Calculated properties

PBEsol+D3(BJ) gives Ba2CaCdC4O12 [Pm] (remark: doubtful) a directional harmonic mean hole mass ⟨1/mh*⟩⁻¹ of 2.696 m₀.
GGA-PBEsol predicts that Al2O5Si [Cmcm] has an E_form of -2.93 eV per atom. As measured, Al2O5Si (sillimanite, Pnma) has a formation enthalpy of -2587.8 kJ/mol (298 K).
HSE06 gives InMgPt2 [I4/mmm] a density of states within about 0.2 eV of the Fermi energy of 0.194 states/eV per atom, an average vF of 12.56 10⁵ m/s, a VRH shear modulus G of 64.65 GPa, an E_Hill of 170.0 GPa, an elastic stiffness c11 of 215.2 GPa and an elastic stiffness c12 of 106.5 GPa.
vdW-DF-cx predicts that BiIn4N3 [P-43m] has a calculated E_gap of 0.00 eV.
HSE06 gives ordered Cd0.5Hg0.25Zn0.25S [R3m] a calculated E_gap of 1.62 eV.
GGA-PBEsol gives Cd4Se5Sn [I-4] (ε_biax = +3% in the (001) plane) a strain energy per atom of 4.874 meV per atom and a mean biaxial stress (tension positive) of 0.854 GPa.
LDA predicts that IrO6RhSr [P312] has a magnetic moment of 0.00 Bohr magnetons per atom.
SCAN+rVV10 predicts that alpha-mercuric sulfide ([0001] axis strained uniaxially by +1.5%) has a cell volume per atom of 24.6 Å³/atom. Experiment gives unstrained HgS (P3221) a volume of 23.55 Å³/atom (diffraction).
r²SCAN predicts that Au2GaMn [Fm-3m] (+2.4% strain along [110], no Poisson relaxation) (remark: without LO-TO splitting) has a maximum zone-center phonon frequency (no LO-TO splitting) of 159 cm⁻¹.
PET-MAD-S 1.6 (machine-learned potential) predicts that AgGaSrZn [Cm] has a highest zone-center phonon frequency of the computed cell of 195.7 cm⁻¹.
GGA-PBEsol predicts that S5SeSn6 [C2/m] has a calculated E_gap of 0.00 eV.
GFN1-xTB (tight binding) predicts that Mo2S2Se4W [Cm] ([010] axis strained uniaxially by -1.2%) has a lowest zone-center optical phonon frequency (negative if imaginary) of 82.28 cm⁻¹.
SevenNet-l3i5 (machine-learned potential) gives PtNi [R-3m] (remark: without LO-TO splitting) a maximum zone-center phonon frequency (no LO-TO splitting) of 267 cm⁻¹.
r²SCAN gives YAuS2 [C2/m] a highest zone-center phonon frequency of the computed cell of 403.2 cm⁻¹.
GGA-PBEsol gives F6MnPb [R-3m] (remark: doubtful) a directional harmonic mean hole mass ⟨1/mh*⟩⁻¹ of 3.482 m₀.
PET-OMAD-S (machine-learned potential) gives Al3GaN6Sc2 [P3m1] a bulk modulus K of 225 GPa.
r²SCAN gives ordered Cd0.5Zn0.5S0.625Se0.375 [R3m] an E_form of -0.83 eV per atom.
r²SCAN predicts that AuSbSn [Pmn21] has a ρ of 9.379 g cm⁻³, a mean NN distance of 2.737 angstrom, a unit-cell parameter a of 4.255 angstrom, a b-axis lattice constant of 5.380 angstrom, a c lattice constant of 6.766 angstrom and an average of the 6 shortest interatomic distances from the Au site of 2.766 angstrom.
rVV10 gives AsBrCl2 [P1] (remark: doubtful: it relaxed to a cell whose proportions differ from the given one's by over 8%) a bulk modulus K of 10 GPa.
GGA-PBEsol predicts that ordered GaP0.2As0.2Sb0.6 [R3m] (ε_biax = -0.8% in the (10-10) plane) (remark: without LO-TO splitting) has a maximum zone-center phonon frequency (no LO-TO splitting) of 344 cm⁻¹.
evGW@r2SCAN predicts that 2H-tungsten diselenide (+4.5% biaxial (0001) strain at constant perpendicular cell length) has a calculated lowest direct band-gap energy E_dir of 1.577 eV. Experiment gives WSe2 (P63/mmc) a smallest direct gap of 1.69 eV (as the energy of the A exciton, extrapolated to 0 K, by reflectance contrast spectroscopy, on a flake 20 nm thick).
mBEEF predicts that CoCu2Pd2 [P3m1] (external pressure of 16 GPa) has a calculated E_gap of 0.00 eV.
RPA@r2SCAN gives Fe2OsP8Ru [C2/m] a RuFeP4–OsFeP4 mixing energy (P2/m endmembers as reference) of -1.870 meV per atom.
r2SCAN+SOC predicts that MoNbW [P3m1] has a cell volume per atom of 16.4 Å³/atom.